Calculated properties

Calculations on TiSiO<sub>4</sub> (P-3m1, trigonal) (under an applied pressure of 6 GPa) with DFT (r2SCAN) yield a calculated E<sub>gap</sub> of 3.8 eV.
With DFT (PBEsol), we obtain for a freestanding sheet of AlIn<sub>4</sub>GaTe<sub>3</sub>Se<sub>3</sub> (under an in-plane biaxial strain of -1.5%) a conduction-band effective mass of 0.15 m₀.
With DFT (PBE), we obtain for Y<sub>2</sub>AlAs<sub>3</sub> (P-6m2, hexagonal) an electronic DOS in a window of about ±0.2 eV centered on the Fermi energy of 0.202 states/eV per atom.
Calculations on defect chalcopyrite HgAl<sub>2</sub>Se<sub>4</sub> (+3% isotropic strain within the (110) plane) with MACE-MPA-0 (machine-learned potential) yield a mean atomic volume of 28 Å3/atom. In the lab, unstrained HgAl2Se4 (I-4) shows a volume of 24.99 Å³/atom (diffraction).
With PBE+SOC, we obtain for zinc-blende MgS a ν<sub>H</sub> of 0.339, a polycrystalline longitudinal elastic wave velocity v<sub>l</sub> of 6.293 km s⁻¹, a speed of sound (shear waves, polycrystal) of 3.106 km s⁻¹ and an elastic Debye temperature θ<sub>D</sub> of 361.9 K.
Calculations on hcp Al (-0.5% isotropic strain within the (0001) plane) with rVV10 yield a mean atomic volume of 16 Å3/atom. As measured, unstrained Al (Fm-3m) has a volume of 16.41 Å³/atom (diffraction).
With DFT (PBE), we obtain for W2Mo3N5 (P-6m2) (+1.6% uniaxial strain along [0001]) a mean atomic volume of 10 Å3/atom.
With SevenNet-l3i5 (machine-learned potential), we obtain for Sc<sub>6</sub>AlN<sub>7</sub> (C2/m, monoclinic) an incompressibility of 204 GPa.
With WC, we obtain for BaPbBr<sub>6</sub> (R-3m, rhombohedral) (remark: doubtful: the cell is unstable against strain in DFT) an elastic constant C<sub>11</sub> of 14.03 GPa, an elastic constant C<sub>12</sub> of 24.60 GPa, an elastic constant C<sub>13</sub> of 24.79 GPa, an elastic constant C<sub>33</sub> of 65.25 GPa and an elastic constant C<sub>44</sub> of 10.58 GPa.
With DFT (PBEsol), we obtain for NbWCN (Pmm2, orthorhombic) (-4.5% isotropic strain within the (010) plane) a lattice constant a of 2.711 Å, a lattice parameter b of 3.019 Å, a lattice constant c of 4.848 Å, a mass density of 12.67 g/cm3, an average nearest-neighbor distance of 2.124 Å and a minimum distance from N to its nearest neighbors of 2.159 Å.
With DFT (LDA), we obtain for PbCl<sub>2</sub> (P4<sub>2</sub>/mnm, tetragonal) (lattice parameters set to CaCl<sub>2</sub> values) a conduction-band effective mass of 0.52 m₀.
Calculations on ScSb<sub>3</sub>Se<sub>4</sub>Te<sub>2</sub> (R3m, rhombohedral) (uniaxially strained by +2% along [0001], zero transverse strain) with PBE+D3(BJ) (remark: doubtful: the gap is so narrow that the bands may be inverted) yield a conduction-band effective mass of 0.15 m₀.
Calculations on ScB<sub>2</sub>N<sub>3</sub> (C2/m, monoclinic) with r2SCAN+rVV10 (remark: doubtful: the cells may differ in a second way, such as a distortion that only some of them made, so their differences needn't come from the stated change) yield a conduction-band effective mass of 0.99 m₀.
With DFT (PBE), we obtain for V<sub>4</sub>HCl (P-1, triclinic) a formation enthalpy of 0.1 eV per atom.
With DFT (PBEsol), we obtain for Zr2VRu3Si3 (Amm2) (+1% biaxial strain in the (001) plane) a mean atomic volume of 15 Å3/atom.
Calculations on Ce₂TiAlO₆ (P4/mmm, tetragonal) with DFT (PBE) yield an electronic DOS in a window of about ±0.2 eV centered on the Fermi energy of 1.242 states/eV per atom, an electron spin polarization in an energy window around E<sub>F</sub> of 99.01 % and a highest spin magnetic moment among all atomic sites of 1.134 μ_B.